Simulation summary

Calculations on hexagonal ZrO with HSE06 hybrid DFT yield a calculated bandgap of 0.00 eV.

Calculations on CoAlSi (P4/nmm) with r2SCAN meta-GGA yield a density ρ of 4.63 g/cm3, an energy relative to competing phases of 122 meV per atom, a crystal binding energy relative to isolated atoms of 4.64 eV/atom and a total density of states (TDOS) at EF of 0.57 per eV per atom.

Calculations on Si2N3H (Cmc21) with DFT (PBE) yield a mean atomic volume of 10.3 Å^3/atom.

Calculations on CrSiO3(OH) (Pm) with r2SCAN meta-GGA yield a density ρ of 4.42 g/cm3, an energy relative to competing phases of 128 meV per atom and a crystal binding energy relative to isolated atoms of 5.39 eV/atom.

Calculations on cubic perovskite SrCoO3 (Pm-3m) (double counting: fixed, kelvin: 1200) with PBEsol+DMFT at 1200 K with a fixed double counting yield a magnetic-ion contribution to the states at the poorer edge of the DMFT gap (0 if there is no gap or a wide band sets it) of 0.0 %.

Calculations on CdCl2-type NiO2 with r2SCAN+rVV10 yield a modulus of elasticity in shear of 52 GPa and a Young modulus of 129 GPa.

Calculations on Zr5Os4Cu (P4/nmm, #129) with r2SCAN meta-GGA yield a total magnetic moment per atom of 0.00 μ_B/atom.

Measurements on RbVCl3 (P63/mmc) find an ordered moment of 2.31 μB (for V, neutron diffraction). Calculations on RbVCl3 (P63/mmc, #194) with r2SCAN meta-GGA yield a largest atom-resolved magnetic moment of 2.38 μB, a saturation magnetization of 0.00 T and an energy of the lowest non-ferromagnetic order relative to the ferromagnetic state of -154.7 meV per magnetic atom.

Calculations on RbVWCl6 (P3m1, #156) with r2SCAN+U yield a largest atom-resolved magnetic moment of 2.42 μB, a saturation magnetization of 0.00 T and an energy of the lowest non-ferromagnetic order relative to the ferromagnetic state of -159 meV per magnetic atom.

Calculations on X2-Lu2SiO5 with r2SCAN meta-GGA yield a total magnetic moment per atom of 0.00 μ_B/atom.

With HSE06 hybrid DFT, we obtain for NaAgBi2S4 (P2/m, #10) a calculated smallest direct band-gap energy Eg,dir of 2.03 eV.

With r2SCAN meta-GGA, we obtain for EuSeO3 (P21/m, #11) a density ρ of 6.23 g/cm3, a crystal binding energy relative to isolated atoms of 4.64 eV/atom and a total density of states (TDOS) at EF of 0.13 per eV per atom.

Calculations on Co2O(PO4) (Imma, #74) with r2SCAN+U yield a modulus of elasticity in shear of 71 GPa and a Young modulus of 186 GPa.

With r2SCAN+rVV10, we obtain for CsSn2Se5 (C2, #5) a formation energy per atom of -0.61 eV/atom.

With r2SCAN meta-GGA, we obtain for Li8Fe3N6 (Cc) a total magnetic moment per atom of 0.06 μ_B/atom.

Calculations on PbFe2O4 (I-4, #82) with r2SCAN+U yield a density ρ of 5.52 g/cm3 and an energy relative to competing phases of 122 meV per atom.

Calculations on Na5Mn6P6 (Cmm2) with r2SCAN meta-GGA yield a formation energy per atom of -0.66 eV/atom.

With r2SCAN meta-GGA, we obtain for Cu2InVS4 (P2) a total magnetic moment per atom of 0.00 μ_B/atom.

With r2SCAN meta-GGA, we obtain for CuMoSe2 (Cm) a largest atom-resolved magnetic moment of 0.83 μB and a saturation magnetization of 0.00 T.

With r2SCAN meta-GGA, we obtain for CaNi2Si3 (P4mm) a formation energy per atom of -0.51 eV/atom.

Calculations on LiLaS2 (P3m1, #156) with r2SCAN+rVV10 yield a density ρ of 3.46 g/cm3, an energy relative to competing phases of 87 meV per atom and a crystal binding energy relative to isolated atoms of 5.07 eV/atom.

Calculations on NiSi(BO3)2 (R-3) with r2SCAN+U yield a density ρ of 4.20 g/cm3 and an energy relative to competing phases of 47 meV per atom.

With r2SCAN meta-GGA, we obtain for ScB2O4F (Amm2, #38) a mean atomic volume of 11.1 Å^3/atom.

Calculations on Rb2MoF6 (P-3m1, #164) (element: Mo) with r2SCAN+U+V yield an average Hubbard interaction ⟨U⟩ by the linear-response (LR) method at the r2SCAN level of 2.93 eV and a metal–ligand ⟨V⟩ (LR, r2SCAN) of 1.80 eV.

With r2SCAN+rVV10, we obtain for EuHgSn (P63mc) a total magnetic moment per atom of 2.34 μ_B/atom.

With DFT (PBE), we obtain for GdB6 (Pm-3m, #221) a formation energy per atom of -0.46 eV/atom.

With r2SCAN+rVV10, we obtain for K2CuNbS4 (Fddd, #70) a total magnetic moment per atom of 0.00 μ_B/atom.

With BEEF-vdW, we obtain for MgVS2 (R-3m) (compare: mixture) a formation energy calculated with the BEEF-vdW functional of -1.115 eV/atom, a BEEF-vdW ensemble spread in E_form of 0.220 eV/atom, an uncertainty in the energy above the competing-phase mixture of 31 meV per atom and a fraction of ensemble samples in which its formation from the competing phases is energetically favourable of 0.0 %.

With the learned potential PET-OMATPES, at its own relaxed structure and not DFT's, we obtain for CsMnPd4Zn3 (Cm, #8) a relaxed volume (MLIP only) of 19.74 Å^3/atom, an E_form (relaxed and evaluated with an ML potential) of -0.262 eV/atom and a distance to the convex hull for the structure optimised solely with a machine-learnt potential of 257 meV per atom.

Calculations on hexagonal LiZnSb (P63mc) with DFT (PBE) yield a formation energy per atom of -0.37 eV/atom.

Calculations on alpha-MnSO4 (start: r²SCAN) with spin-polarised G0W0@r2SCAN yield a G0W0 quasiparticle energy of the lowest unoccupied d level measured from EC (r2SCAN start) of 0.47 eV.

In experiments on AgBiOS (P4/nmm), the band gap is 1.5 eV (tetragonal ZrSiCuAs type, powder, diffuse reflectance UV-Vis). Calculations on AgBiOS (P4/nmm) with DFT (PBE) yield a calculated bandgap of 0.56 eV.